Calculated properties

[r²SCAN] La8CoPt2 in C2/m: states at the Fermi level = 0.87 per eV per atom
[r2SCAN+U] CeMn(AsO4)2 in I-4m2: nearest neighbours (As–O) = 1.68 Å, nearest neighbours (Mn–O) = 2.27 Å, nearest neighbours (Ce–O) = 2.28 Å
[r²SCAN] Nb2CuP in P2_1/m: mean Bader charge (Nb) = 1.05 e, mean Bader charge (Cu) = -0.74 e, mean Bader charge (P) = -1.37 e
[r²SCAN] ThRuH3 in Cmcm: resistivity times mean free path along worst axis = 489 ×10⁻¹⁶ Ω m²
[r²SCAN] CdAl2SeS3 in P1: band centre from the valence band top (filled shells, S 3p) = -2.03 eV
[r²SCAN] CaNiCu2 in R-3m: field gradient Vzz (Cu) = -4.45 ×10²¹ V/m², field gradient's asymmetry (Cu) = 0.95, quadrupole coupling size (Cu) = 23.7 MHz, highest NQR line (Cu) = 13.5 MHz
[r²SCAN] KGaMo2O8 in C2/c: electron mass (along b) = 1.7 m_e, electron mass (along c) = 4.2 m_e
[r2SCAN+rVV10] Ag2SbTe3 in Immm: mean Bader basin volume (Ag) = 20.2 Å³, mean Bader basin volume (Sb) = 24.5 Å³, mean Bader basin volume (Te) = 31.2 Å³
[r2SCAN+rVV10] 1T-VS2 in P-3m1: absorption of a small sphere in water (400 to 700 nm) = 16 μm²/μm³, absorption of a small sphere in water (700 to 1350 nm) = 5.6 μm²/μm³
[r²SCAN] Ca2AgAu2 in Immm: states at the Fermi level = 0.41 per eV per atom
[r²SCAN] KHoBeF6 in P2_1/m: mean Bader charge (K) = 0.91 e, mean Bader charge (Ho) = 2.39 e, mean Bader charge (Be) = 1.78 e, mean Bader charge (F) = -0.85 e
[r²SCAN] Rh5CuZn4 in P4/mmm: states at the Fermi level per eV per atom of its element (Rh 4d) = 1.20, states at the Fermi level per eV per atom of its element (Cu 3d) = 0.81, states at the Fermi level per eV per atom of its element (Zn 3d) = 0.029
[r²SCAN] Sr2DySbO6 in P2_1/c: elastic constant (C44) = 79.4 GPa, elastic constant (C55) = 71.6 GPa, elastic constant (C66) = 92.2 GPa, elastic constant (C15) = -0.9 GPa, elastic constant (C25) = 5.5 GPa, elastic constant (C35) = -6.6 GPa
[r²SCAN] Tl2BaIrO6 in Pmn2_1: volume = 14.9 Å³/atom
[r²SCAN] Pu3PbH in Pm-3m: unscreened plasma energy of free electrons = 1.65 eV, lowest plasmon = 12.10 eV, sunlight absorbed by an opaque piece = 49 %, daylight through a 10 nm film = 25 %, mean interband ε2 from 800 to 2500 nm = 24
[r2SCAN+rVV10] C8H8N4O2S in Cc: field gradient Vzz (S) = -1.59 ×10²¹ V/m², field gradient's asymmetry (S) = 0.15, quadrupole coupling size (S) = 2.67 MHz, highest NQR line (S) = 1.34 MHz
[r2SCAN+rVV10] C8H6Cd2I4N4 in P21/c: nearest neighbours (C–H) = 1.08 Å, nearest neighbours (C–N) = 1.32 Å, nearest neighbours (C–C) = 1.38 Å, nearest neighbours (Cd–N) = 2.47 Å, nearest neighbours (H–I) = 2.88 Å, nearest neighbours (Cd–I) = 2.91 Å
[r2SCAN+rVV10] Ba3YTe4 in Cmmm: daylight through a 10 nm film = 90 %, width of hyperbolic range = 0.00 eV, mean interband ε2 from 800 to 2500 nm = 0.89
[r²SCAN] YMg2Au in F-43m: permittivity at 633 nm (ε1) = -2.3, permittivity at 633 nm (ε2) = 9.1
[r2SCAN+rVV10] pyridine iodine monochloride in P-1: field gradient Vzz (N) = 1.99 ×10²¹ V/m², field gradient's asymmetry (N) = 0.38, quadrupole coupling size (N) = 0.983 MHz, highest NQR line (N) = 0.830 MHz, field gradient Vzz (I) = 6.97 ×10²¹ V/m², field gradient's asymmetry (I) = 0.15
[r²SCAN] beta-pyrochlore KOs2O6 (remark: With all its spins parallel, the crystal lies 57 meV per spin above this order in r2SCAN, which is far less than in the model. So its spins don't follow the model, and none of these values can be relied on): mean spins with what they induce (Os) = 1.33 μB
[r2SCAN+rVV10] SnSiSe4 in P-42c: volume = 27.7 Å³/atom
[r²SCAN] hollandite titanium dioxide: volume = 12.8 Å³/atom; vs observed: TiO2 (P42/mnm): volume = 10.38 Å³/atom (diffraction)
[r2SCAN+U+rVV10] KHgCoCl5 in C2/c: electrons per atom (filled shells, K 3p) = 6.0, band centre from the valence band top (filled shells, K 3p) = -11.67 eV, electrons per atom (filled shells, Hg 5d) = 10, band centre from the valence band top (filled shells, Hg 5d) = -5.44 eV, electrons per atom (filled shells, Co 3d) = 7.2, band centre from the valence band top (filled shells, Co 3d) = -2.87 eV